DFT results

Ag2CdSiTe4 (I-42m), temperature: 300 by Boltzmann equation in r2SCAN+rVV10 => mean lattice thermal conductivity at 300 K by the Boltzmann equation in r2SCAN 0.79 W/(m K), lattice thermal conductivity in its worst direction at 300 K by the Boltzmann equation in r2SCAN 0.64 W/(m K), ratio of the best direction's lattice thermal conductivity to the worst's at 300 K by the Boltzmann equation in r2SCAN 1.34, mean width of the phonons, as a share of their frequency, at 300 K by the Boltzmann equation in r2SCAN 5.32 %, share of the lattice thermal conductivity that is tunnelling between modes at 300 K by the Boltzmann equation in r2SCAN 12.86 %
VO(AsO4) (C2), temperature: 300 by Boltzmann equation in r2SCAN => mean lattice thermal conductivity at 300 K by the Boltzmann equation in r2SCAN 5.22 W/(m K), lattice thermal conductivity in its worst direction at 300 K by the Boltzmann equation in r2SCAN 2.07 W/(m K), ratio of the best direction's lattice thermal conductivity to the worst's at 300 K by the Boltzmann equation in r2SCAN 3.35, mean width of the phonons, as a share of their frequency, at 300 K by the Boltzmann equation in r2SCAN 1.69 %, share of the lattice thermal conductivity that is tunnelling between modes at 300 K by the Boltzmann equation in r2SCAN 8.92 %
Sn2Ga6LiNaP8 (P3m1, #156), temperature: 300 by Boltzmann equation in r2SCAN+rVV10 => mean lattice thermal conductivity at 300 K by the Boltzmann equation in r2SCAN 10.72 W/(m K), lattice thermal conductivity in r2SCAN with dispersion forces at 300 K in the worst direction 1.85 W/(m K), ratio of the lattice thermal conductivity in r2SCAN with dispersion forces at 300 K in the best direction to that in the worst 8.2, mean width of the phonons, as a share of their frequency, in r2SCAN with dispersion forces at 300 K 1.4 %, share of the lattice thermal conductivity that is tunnelling between modes at 300 K by the Boltzmann equation in r2SCAN 1.12 %
zinc-blende GaN, temperature: 300, grain: 20 by Boltzmann equation in r2SCAN => mean lattice thermal conductivity at 300 K by the Boltzmann equation in r2SCAN 224.04 W/(m K), lattice thermal conductivity in its worst direction at 300 K by the Boltzmann equation in r2SCAN 224.04 W/(m K), ratio of the best direction's lattice thermal conductivity to the worst's at 300 K by the Boltzmann equation in r2SCAN 1.00, mean width of the phonons, as a share of their frequency, at 300 K by the Boltzmann equation in r2SCAN 0.16 %, share of the lattice thermal conductivity that is tunnelling between modes at 300 K by the Boltzmann equation in r2SCAN 0.55 %, mean lattice thermal conductivity in r2SCAN at 300 K in grains of 20 nm 22.5 W/(m K) [experiment: GaN (hexagonal, P63mc): thermal conductivity = 210 W/(m K)]
WSeS (P-6m2, #187), temperature: 300 by Boltzmann equation in r2SCAN+rVV10 => mean lattice thermal conductivity at 300 K by the Boltzmann equation in r2SCAN 72.93 W/(m K), lattice thermal conductivity in its worst direction at 300 K by the Boltzmann equation in r2SCAN 1.57 W/(m K), ratio of the lattice thermal conductivity in r2SCAN with dispersion forces at 300 K in the best direction to that in the worst 69.1, mean width of the phonons, as a share of their frequency, in r2SCAN with dispersion forces at 300 K 0.2 %, share of the lattice thermal conductivity that is tunnelling between modes at 300 K by the Boltzmann equation in r2SCAN 0.02 %
SnONH (P21/m, #11), temperature: 300 by Boltzmann equation in r2SCAN+rVV10 => mean lattice thermal conductivity at 300 K by the Boltzmann equation in r2SCAN 34.38 W/(m K), lattice thermal conductivity in r2SCAN with dispersion forces at 300 K in the worst direction 9.47 W/(m K), ratio of the best direction's lattice thermal conductivity to the worst's at 300 K by the Boltzmann equation in r2SCAN 5.20, mean width of the phonons, as a share of their frequency, in r2SCAN with dispersion forces at 300 K 1.1 %, share of the lattice thermal conductivity that is tunnelling between modes at 300 K by the Boltzmann equation in r2SCAN 0.60 %
W2Si3As3SeS3 (P-6, #174), temperature: 300 by Boltzmann equation in r2SCAN+D4 => mean lattice thermal conductivity at 300 K by the Boltzmann equation in r2SCAN 57.31 W/(m K), mean width of the phonons, as a share of their frequency, in r2SCAN with dispersion forces at 300 K 0.2 %, share of the lattice thermal conductivity that is tunnelling between modes at 300 K by the Boltzmann equation in r2SCAN 0.40 %
HfSiO4 (I41/amd), temperature: 300 by Boltzmann equation in r2SCAN => mean lattice thermal conductivity at 300 K by the Boltzmann equation in r2SCAN 20.30 W/(m K), lattice thermal conductivity in r2SCAN at 300 K in the worst direction 19.3 W/(m K), ratio of the best direction's lattice thermal conductivity to the worst's at 300 K by the Boltzmann equation in r2SCAN 1.15, mean width of the phonons, as a share of their frequency, at 300 K by the Boltzmann equation in r2SCAN 1.00 %, share of the lattice thermal conductivity that is tunnelling between modes at 300 K by the Boltzmann equation in r2SCAN 1.60 % [experiment: thermal conductivity = 13.3 W/(m K) (polycrystal, 97.6% dense, 303 K, laser flash and hot disk)]
NbMg2O2F3 (Pmn21, #31), temperature: 300 by Boltzmann equation in r2SCAN => mean lattice thermal conductivity at 300 K by the Boltzmann equation in r2SCAN 11.62 W/(m K), lattice thermal conductivity in r2SCAN at 300 K in the worst direction 2.62 W/(m K), ratio of the lattice thermal conductivity in r2SCAN at 300 K in the best direction to that in the worst 8.2, mean width of the phonons, as a share of their frequency, in r2SCAN at 300 K 1.2 %, share of the lattice thermal conductivity that is tunnelling between modes at 300 K by the Boltzmann equation in r2SCAN 2.87 %
Pb4TiSn2TeO13 (P21), temperature: 300 by Boltzmann equation in r2SCAN => mean lattice thermal conductivity at 300 K by the Boltzmann equation in r2SCAN 0.88 W/(m K), lattice thermal conductivity in its worst direction at 300 K by the Boltzmann equation in r2SCAN 0.78 W/(m K), ratio of the best direction's lattice thermal conductivity to the worst's at 300 K by the Boltzmann equation in r2SCAN 1.24, mean width of the phonons, as a share of their frequency, at 300 K by the Boltzmann equation in r2SCAN 7.34 %, share of the lattice thermal conductivity that is tunnelling between modes at 300 K by the Boltzmann equation in r2SCAN 69.33 %
ZnBPO (R3m, #160), temperature: 300, grain: 2 by Boltzmann equation in r2SCAN => mean lattice thermal conductivity at 300 K by the Boltzmann equation in r2SCAN 28.74 W/(m K), lattice thermal conductivity in its worst direction at 300 K by the Boltzmann equation in r2SCAN 26.69 W/(m K), ratio of the best direction's lattice thermal conductivity to the worst's at 300 K by the Boltzmann equation in r2SCAN 1.12, mean width of the phonons, as a share of their frequency, at 300 K by the Boltzmann equation in r2SCAN 1.06 %, share of the lattice thermal conductivity that is tunnelling between modes at 300 K by the Boltzmann equation in r2SCAN 0.57 %, mean lattice thermal conductivity in grains of 2 nm at 300 K by the Boltzmann equation in r2SCAN 2.12 W/(m K)
GaAsO4 (Cmmm, #65), temperature: 300 by Boltzmann equation in r2SCAN => mean lattice thermal conductivity at 300 K by the Boltzmann equation in r2SCAN 30.34 W/(m K), lattice thermal conductivity in its worst direction at 300 K by the Boltzmann equation in r2SCAN 13.09 W/(m K), ratio of the best direction's lattice thermal conductivity to the worst's at 300 K by the Boltzmann equation in r2SCAN 3.14, mean width of the phonons, as a share of their frequency, at 300 K by the Boltzmann equation in r2SCAN 1.19 %, share of the lattice thermal conductivity that is tunnelling between modes at 300 K by the Boltzmann equation in r2SCAN 0.91 %
2H-MoS2, temperature: 300 by Boltzmann equation in r2SCAN+D4 => mean lattice thermal conductivity at 300 K by the Boltzmann equation in r2SCAN 67.45 W/(m K), lattice thermal conductivity in r2SCAN with dispersion forces at 300 K in the worst direction 1.89 W/(m K), ratio of the best direction's lattice thermal conductivity to the worst's at 300 K by the Boltzmann equation in r2SCAN 52.93, mean width of the phonons, as a share of their frequency, in r2SCAN with dispersion forces at 300 K 0.2 %, share of the lattice thermal conductivity that is tunnelling between modes at 300 K by the Boltzmann equation in r2SCAN 0.03 % [experiment: thermal conductivity = 52 W/(m K) (298 K, few-layer)]
AlSbO4 (I41md, #109), temperature: 300 by Boltzmann equation in r2SCAN => mean lattice thermal conductivity at 300 K by the Boltzmann equation in r2SCAN 28.55 W/(m K), lattice thermal conductivity in its worst direction at 300 K by the Boltzmann equation in r2SCAN 27.24 W/(m K), ratio of the best direction's lattice thermal conductivity to the worst's at 300 K by the Boltzmann equation in r2SCAN 1.15, mean width of the phonons, as a share of their frequency, at 300 K by the Boltzmann equation in r2SCAN 0.74 %, share of the lattice thermal conductivity that is tunnelling between modes at 300 K by the Boltzmann equation in r2SCAN 1.83 %
AgCu2TaSe4 (P-42m), temperature: 300 by Boltzmann equation in r2SCAN => mean lattice thermal conductivity at 300 K by the Boltzmann equation in r2SCAN 3.77 W/(m K), lattice thermal conductivity in its worst direction at 300 K by the Boltzmann equation in r2SCAN 2.81 W/(m K), ratio of the best direction's lattice thermal conductivity to the worst's at 300 K by the Boltzmann equation in r2SCAN 1.51, mean width of the phonons, as a share of their frequency, at 300 K by the Boltzmann equation in r2SCAN 1.92 %, share of the lattice thermal conductivity that is tunnelling between modes at 300 K by the Boltzmann equation in r2SCAN 1.38 %
Te5S (C2, #5), temperature: 300 by Boltzmann equation in r2SCAN+rVV10 => mean lattice thermal conductivity at 300 K by the Boltzmann equation in r2SCAN 1.33 W/(m K), lattice thermal conductivity in its worst direction at 300 K by the Boltzmann equation in r2SCAN 0.84 W/(m K), ratio of the best direction's lattice thermal conductivity to the worst's at 300 K by the Boltzmann equation in r2SCAN 2.25, mean width of the phonons, as a share of their frequency, at 300 K by the Boltzmann equation in r2SCAN 2.41 %, share of the lattice thermal conductivity that is tunnelling between modes at 300 K by the Boltzmann equation in r2SCAN 4.77 %
ZnCdSb2 (P21/c, #14) by Boltzmann equation in r2SCAN => mean lattice thermal conductivity at 300 K by the Boltzmann equation in r2SCAN 1.17 W/(m K), lattice thermal conductivity in its worst direction at 300 K by the Boltzmann equation in r2SCAN 1.00 W/(m K), ratio of the best direction's lattice thermal conductivity to the worst's at 300 K by the Boltzmann equation in r2SCAN 1.33, mean width of the phonons, as a share of their frequency, at 300 K by the Boltzmann equation in r2SCAN 5.49 %, share of the lattice thermal conductivity that is tunnelling between modes at 300 K by the Boltzmann equation in r2SCAN 12.64 %
CuAgSiTe3 (Cc, #9), temperature: 300 by Boltzmann equation in r2SCAN+rVV10 => mean lattice thermal conductivity at 300 K by the Boltzmann equation in r2SCAN 1.69 W/(m K), lattice thermal conductivity in its worst direction at 300 K by the Boltzmann equation in r2SCAN 1.62 W/(m K), ratio of the best direction's lattice thermal conductivity to the worst's at 300 K by the Boltzmann equation in r2SCAN 1.12, mean width of the phonons, as a share of their frequency, at 300 K by the Boltzmann equation in r2SCAN 3.04 %, share of the lattice thermal conductivity that is tunnelling between modes at 300 K by the Boltzmann equation in r2SCAN 6.32 %
Pt2ZnO3 (I-4m2, #119), temperature: 300 by Boltzmann equation in r2SCAN => mean lattice thermal conductivity at 300 K by the Boltzmann equation in r2SCAN 35.89 W/(m K), lattice thermal conductivity in its worst direction at 300 K by the Boltzmann equation in r2SCAN 16.36 W/(m K), ratio of the best direction's lattice thermal conductivity to the worst's at 300 K by the Boltzmann equation in r2SCAN 2.79, mean width of the phonons, as a share of their frequency, at 300 K by the Boltzmann equation in r2SCAN 0.47 %, share of the lattice thermal conductivity that is tunnelling between modes at 300 K by the Boltzmann equation in r2SCAN 0.30 %
In4BaSe7 (Pc, #7), temperature: 300 by Boltzmann equation in r2SCAN => mean lattice thermal conductivity at 300 K by the Boltzmann equation in r2SCAN 0.35 W/(m K), lattice thermal conductivity in its worst direction at 300 K by the Boltzmann equation in r2SCAN 0.32 W/(m K), ratio of the best direction's lattice thermal conductivity to the worst's at 300 K by the Boltzmann equation in r2SCAN 1.28, mean width of the phonons, as a share of their frequency, in r2SCAN at 300 K 3.5 %, share of the lattice thermal conductivity that is tunnelling between modes in r2SCAN at 300 K 36 %
PtGeIrAsS2 (Pc, #7), temperature: 300, grain: 20 by Boltzmann equation in r2SCAN+rVV10 => mean lattice thermal conductivity at 300 K by the Boltzmann equation in r2SCAN 27.20 W/(m K), lattice thermal conductivity in its worst direction at 300 K by the Boltzmann equation in r2SCAN 25.64 W/(m K), ratio of the best direction's lattice thermal conductivity to the worst's at 300 K by the Boltzmann equation in r2SCAN 1.13, mean width of the phonons, as a share of their frequency, at 300 K by the Boltzmann equation in r2SCAN 0.24 %, share of the lattice thermal conductivity that is tunnelling between modes at 300 K by the Boltzmann equation in r2SCAN 0.18 %, mean lattice thermal conductivity in r2SCAN with dispersion forces at 300 K in grains of 20 nm 4.23 W/(m K)
AgYO2 (R-3m, #166), temperature: 300 by Boltzmann equation in r2SCAN => mean lattice thermal conductivity at 300 K by the Boltzmann equation in r2SCAN 15.71 W/(m K), lattice thermal conductivity in its worst direction at 300 K by the Boltzmann equation in r2SCAN 13.68 W/(m K), ratio of the best direction's lattice thermal conductivity to the worst's at 300 K by the Boltzmann equation in r2SCAN 1.44, mean width of the phonons, as a share of their frequency, at 300 K by the Boltzmann equation in r2SCAN 2.05 %, share of the lattice thermal conductivity that is tunnelling between modes at 300 K by the Boltzmann equation in r2SCAN 0.79 %
BeO (P63mc, #186), temperature: 300, grain: 20 by Boltzmann equation in r2SCAN => mean lattice thermal conductivity at 300 K by the Boltzmann equation in r2SCAN 312.80 W/(m K), lattice thermal conductivity in its worst direction at 300 K by the Boltzmann equation in r2SCAN 257.55 W/(m K), ratio of the best direction's lattice thermal conductivity to the worst's at 300 K by the Boltzmann equation in r2SCAN 1.32, mean width of the phonons, as a share of their frequency, at 300 K by the Boltzmann equation in r2SCAN 0.18 %, share of the lattice thermal conductivity that is tunnelling between modes at 300 K by the Boltzmann equation in r2SCAN 0.18 %, mean lattice thermal conductivity in r2SCAN at 300 K in grains of 20 nm 51.1 W/(m K) [experiment: BeO (wurtzite, P63mc): thermal conductivity = 250 W/(m K) (ceramic)]
MgAs2O6 (P-31m, #162), temperature: 300 by Boltzmann equation in r2SCAN => mean lattice thermal conductivity at 300 K by the Boltzmann equation in r2SCAN 19.67 W/(m K), lattice thermal conductivity in its worst direction at 300 K by the Boltzmann equation in r2SCAN 9.38 W/(m K), ratio of the best direction's lattice thermal conductivity to the worst's at 300 K by the Boltzmann equation in r2SCAN 2.64, mean width of the phonons, as a share of their frequency, at 300 K by the Boltzmann equation in r2SCAN 0.89 %, share of the lattice thermal conductivity that is tunnelling between modes at 300 K by the Boltzmann equation in r2SCAN 1.44 %
Cu2HgSiTe4 (I-4), temperature: 300 by Boltzmann equation in r2SCAN => mean lattice thermal conductivity at 300 K by the Boltzmann equation in r2SCAN 1.80 W/(m K), lattice thermal conductivity in its worst direction at 300 K by the Boltzmann equation in r2SCAN 1.62 W/(m K), ratio of the best direction's lattice thermal conductivity to the worst's at 300 K by the Boltzmann equation in r2SCAN 1.16, mean width of the phonons, as a share of their frequency, at 300 K by the Boltzmann equation in r2SCAN 2.74 %, share of the lattice thermal conductivity that is tunnelling between modes at 300 K by the Boltzmann equation in r2SCAN 4.02 %
Ca2Ge3O8 (C2/m, #12), temperature: 300 by Boltzmann equation in r2SCAN => mean lattice thermal conductivity at 300 K by the Boltzmann equation in r2SCAN 7.58 W/(m K), lattice thermal conductivity in r2SCAN at 300 K in the worst direction 5.96 W/(m K), ratio of the lattice thermal conductivity in r2SCAN at 300 K in the best direction to that in the worst 1.7, mean width of the phonons, as a share of their frequency, in r2SCAN at 300 K 2.5 %, share of the lattice thermal conductivity that is tunnelling between modes at 300 K by the Boltzmann equation in r2SCAN 6.00 %
LiSiBO4 (I-4, #82), temperature: 300 by Boltzmann equation in r2SCAN => mean lattice thermal conductivity at 300 K by the Boltzmann equation in r2SCAN 28.02 W/(m K), lattice thermal conductivity in r2SCAN at 300 K in the worst direction 27.5 W/(m K), ratio of the best direction's lattice thermal conductivity to the worst's at 300 K by the Boltzmann equation in r2SCAN 1.03, mean width of the phonons, as a share of their frequency, at 300 K by the Boltzmann equation in r2SCAN 0.83 %, share of the lattice thermal conductivity that is tunnelling between modes at 300 K by the Boltzmann equation in r2SCAN 0.79 %
SnPtO4 (Pnma, #62), temperature: 300 by Boltzmann equation in r2SCAN => mean lattice thermal conductivity at 300 K by the Boltzmann equation in r2SCAN 38.66 W/(m K), lattice thermal conductivity in r2SCAN at 300 K in the worst direction 5.95 W/(m K), ratio of the lattice thermal conductivity in r2SCAN at 300 K in the best direction to that in the worst 14.2, mean width of the phonons, as a share of their frequency, in r2SCAN at 300 K 0.5 %, share of the lattice thermal conductivity that is tunnelling between modes at 300 K by the Boltzmann equation in r2SCAN 1.00 %
Ga3Hg2Cu3Si4Te16 (P-4, #81), temperature: 300 by Boltzmann equation in r2SCAN => mean lattice thermal conductivity at 300 K by the Boltzmann equation in r2SCAN 1.58 W/(m K), lattice thermal conductivity in its worst direction at 300 K by the Boltzmann equation in r2SCAN 1.42 W/(m K), ratio of the best direction's lattice thermal conductivity to the worst's at 300 K by the Boltzmann equation in r2SCAN 1.33, mean width of the phonons, as a share of their frequency, at 300 K by the Boltzmann equation in r2SCAN 1.98 %, share of the lattice thermal conductivity that is tunnelling between modes at 300 K by the Boltzmann equation in r2SCAN 6.59 %
Th3Sb4 (I-43d, #220), temperature: 300 by Boltzmann equation in r2SCAN => mean lattice thermal conductivity at 300 K by the Boltzmann equation in r2SCAN 2.81 W/(m K), lattice thermal conductivity in its worst direction at 300 K by the Boltzmann equation in r2SCAN 2.81 W/(m K), ratio of the best direction's lattice thermal conductivity to the worst's at 300 K by the Boltzmann equation in r2SCAN 1.00, mean width of the phonons, as a share of their frequency, at 300 K by the Boltzmann equation in r2SCAN 0.67 %, share of the lattice thermal conductivity that is tunnelling between modes at 300 K by the Boltzmann equation in r2SCAN 6.82 % [experiment: thermal conductivity = 7.48 W/(m K)]
KZnAs (P63/mmc), temperature: 300 by Boltzmann equation in r2SCAN => mean lattice thermal conductivity at 300 K by the Boltzmann equation in r2SCAN 4.01 W/(m K), lattice thermal conductivity in r2SCAN at 300 K in the worst direction 1.46 W/(m K), ratio of the lattice thermal conductivity in r2SCAN at 300 K in the best direction to that in the worst 3.6, mean width of the phonons, as a share of their frequency, in r2SCAN at 300 K 2.1 %, share of the lattice thermal conductivity that is tunnelling between modes at 300 K by the Boltzmann equation in r2SCAN 1.69 %
BaHfTe3 (Pnma), temperature: 300 by Boltzmann equation in r2SCAN+rVV10 => mean lattice thermal conductivity at 300 K by the Boltzmann equation in r2SCAN 1.16 W/(m K), lattice thermal conductivity in its worst direction at 300 K by the Boltzmann equation in r2SCAN 0.92 W/(m K), ratio of the best direction's lattice thermal conductivity to the worst's at 300 K by the Boltzmann equation in r2SCAN 1.45, mean width of the phonons, as a share of their frequency, at 300 K by the Boltzmann equation in r2SCAN 3.12 %, share of the lattice thermal conductivity that is tunnelling between modes at 300 K by the Boltzmann equation in r2SCAN 19.52 %